Computed values

We ran hybrid DFT (HSE06) on ZnMgF<sub>4</sub> (P-42<sub>1</sub>m, No. 113) and found that its computed smallest valence-to-conduction band gap at the same k-point is 7.472 eV.

When LaNbO4 (P-4m2) is calculated with HSE06+D3(BJ), the computed smallest valence-to-conduction band gap at the same k-point is 3.463 eV. In the lab, LaNbO4 (C2/c) shows an optical gap of 4.35 eV (from a fit that allows for excitons, at an unstated temperature, by diffuse reflectance, on a powder).